DFT results

We ran HSE06 on monoclinic Ti₂VO₅ (space group C2/c) (temperature: 300) (remark: without scattering by spins, k-mesh untested) and found that its κL along the highest-κL direction (BTE, HSE06, 300 K) is 10.05 W/m·K, its Tr(κL)/3 of the isotope-pure crystal at 300 K from the phonon Boltzmann equation with HSE06 is 9.02 W/m·K, its lattice thermal conductivity along the a axis at 300 K from the Boltzmann transport equation with HSE06 is 8.78 W/m·K, its lattice thermal conductivity along the b axis at 300 K from the Boltzmann transport equation with HSE06 is 8.17 W/m·K and its c-axis κl at T = 300 K obtained by solving the BTE at the HSE06 level is 9.97 W/m·K. When cubic nickel oxide (temperature: 300) is calculated with HSE06 (remark: without scattering by spins), the κL along the highest-κL direction (BTE, HSE06, 300 K) is 39.92 W/m·K, the Tr(κL)/3 of the isotope-pure crystal at 300 K from the phonon Boltzmann equation with HSE06 is 41.33 W/m·K, the lattice thermal conductivity along the a axis at 300 K from the Boltzmann transport equation with HSE06 is 39.92 W/m·K, the lattice thermal conductivity along the b axis at 300 K from the Boltzmann transport equation with HSE06 is 39.92 W/m·K and the c-axis κl at T = 300 K obtained by solving the BTE at the HSE06 level is 39.92 W/m·K. Measurements on NiO (Fm-3m) find a thermal conductivity of 30 W/(m K) (300 K) and a thermal conductivity of 0.4 W/(cm K) (273 K). We ran HSE06 on MgZn7O8 (space group P3m1) and found that its κL along the highest-κL direction (BTE, HSE06, 300 K) is 37.25 W/m·K. We ran HSE06 on tetragonal Pb₂PtO₆ (space group P4₂/mnm) (temperature: 300) and found that its κL along the highest-κL direction (BTE, HSE06, 300 K) is 11.47 W/m·K, its Tr(κL)/3 of the isotope-pure crystal at 300 K from the phonon Boltzmann equation with HSE06 is 11.36 W/m·K, its four-phonon scattering fraction for heat-carrying phonons at 300 K (BTE, HSE06) is 10.7 %, its thermal-conductivity-weighted median phonon mean free path at 300 K from HSE06 BTE calculations is 36.6 nm, its lattice thermal conductivity along the a axis at 300 K from the Boltzmann transport equation with HSE06 is 11.47 W/m·K and its lattice thermal conductivity along the b axis at 300 K from the Boltzmann transport equation with HSE06 is 11.47 W/m·K. When CuHg2GaS4 (space group I-4) is calculated with HSE06, the κL along the highest-κL direction (BTE, HSE06, 300 K) is 1.49 W/m·K. We ran HSE06 on orthorhombic Zn₂SnSiN₄ (space group Pmn2₁) and found that its κL along the highest-κL direction (BTE, HSE06, 300 K) is 43.43 W/m·K. When Ga4GeSb2Te (space group I-42m) (temperature: 300) is calculated with HSE06, the κL along the highest-κL direction (BTE, HSE06, 300 K) is 13.50 W/m·K, the Tr(κL)/3 of the isotope-pure crystal at 300 K from the phonon Boltzmann equation with HSE06 is 13.30 W/m·K, the four-phonon scattering fraction for heat-carrying phonons at 300 K (BTE, HSE06) is 10.4 %, the thermal-conductivity-weighted median phonon mean free path at 300 K from HSE06 BTE calculations is 129.7 nm, the lattice thermal conductivity along the a axis at 300 K from the Boltzmann transport equation with HSE06 is 13.50 W/m·K and the lattice thermal conductivity along the b axis at 300 K from the Boltzmann transport equation with HSE06 is 13.50 W/m·K. When ZB gallium arsenide is calculated with HSE06, the κL along the highest-κL direction (BTE, HSE06, 300 K) is 45.05 W/m·K and the ΔκL/κL from natural to isotopically pure composition (HSE06, 300 K) is 2.3 %. When triclinic Zr₂MoO₆ (space group P-1) (temperature: 300) is calculated with HSE06 (remark: without scattering by spins), the κL along the highest-κL direction (BTE, HSE06, 300 K) is 21.82 W/m·K, the Tr(κL)/3 of the isotope-pure crystal at 300 K from the phonon Boltzmann equation with HSE06 is 16.93 W/m·K, the lattice thermal conductivity along the a axis at 300 K from the Boltzmann transport equation with HSE06 is 21.82 W/m·K, the lattice thermal conductivity along the b axis at 300 K from the Boltzmann transport equation with HSE06 is 12.48 W/m·K and the c-axis κl at T = 300 K obtained by solving the BTE at the HSE06 level is 16.29 W/m·K. We ran HSE06 on orthorhombic YAlO₃ (yttrium orthoaluminate) (space group Pnma) and found that its κL along the highest-κL direction (BTE, HSE06, 300 K) is 11.88 W/m·K. When triclinic PdTeICl (space group P-1) (temperature: 300) is calculated with HSE06+D3, the κL along the highest-κL direction (BTE, HSE06, 300 K) is 3.69 W/m·K, the Tr(κL)/3 of the isotope-pure crystal at 300 K from the phonon Boltzmann equation with HSE06 is 2.20 W/m·K, the four-phonon scattering fraction for heat-carrying phonons at 300 K (BTE, HSE06) is 11.0 %, the thermal-conductivity-weighted median phonon mean free path at 300 K from HSE06 BTE calculations is 16.7 nm, the lattice thermal conductivity along the a axis at 300 K from the Boltzmann transport equation with HSE06 is 2.07 W/m·K and the lattice thermal conductivity along the b axis at 300 K from the Boltzmann transport equation with HSE06 is 3.15 W/m·K. When cubic Zn₄Te₃S (space group P-43m) is calculated with HSE06, the κL along the highest-κL direction (BTE, HSE06, 300 K) is 10.11 W/m·K. We ran HSE06 on SrCu2O2 (space group I41/amd) and found that its κL along the highest-κL direction (BTE, HSE06, 300 K) is 2.44 W/m·K. We ran HSE06 on orthorhombic NaInSn₂ (space group P2₁2₁2₁) and found that its κL along the highest-κL direction (BTE, HSE06, 300 K) is 1.08 W/m·K. When β′-molybdenum trioxide (temperature: 300) is calculated with HSE06, the κL along the highest-κL direction (BTE, HSE06, 300 K) is 7.51 W/m·K, the Tr(κL)/3 of the isotope-pure crystal at 300 K from the phonon Boltzmann equation with HSE06 is 4.82 W/m·K, the four-phonon scattering fraction for heat-carrying phonons at 300 K (BTE, HSE06) is 14.5 %, the thermal-conductivity-weighted median phonon mean free path at 300 K from HSE06 BTE calculations is 4.2 nm, the lattice thermal conductivity along the a axis at 300 K from the Boltzmann transport equation with HSE06 is 7.51 W/m·K and the lattice thermal conductivity along the b axis at 300 K from the Boltzmann transport equation with HSE06 is 3.07 W/m·K. When ScSbS3 (space group P21/m) (temperature: 300) is calculated with HSE06+D3, the κL along the highest-κL direction (BTE, HSE06, 300 K) is 10.05 W/m·K, the Tr(κL)/3 of the isotope-pure crystal at 300 K from the phonon Boltzmann equation with HSE06 is 6.01 W/m·K, the four-phonon scattering fraction for heat-carrying phonons at 300 K (BTE, HSE06) is 3.8 %, the thermal-conductivity-weighted median phonon mean free path at 300 K from HSE06 BTE calculations is 63.5 nm, the lattice thermal conductivity along the a axis at 300 K from the Boltzmann transport equation with HSE06 is 6.03 W/m·K and the lattice thermal conductivity along the b axis at 300 K from the Boltzmann transport equation with HSE06 is 10.05 W/m·K.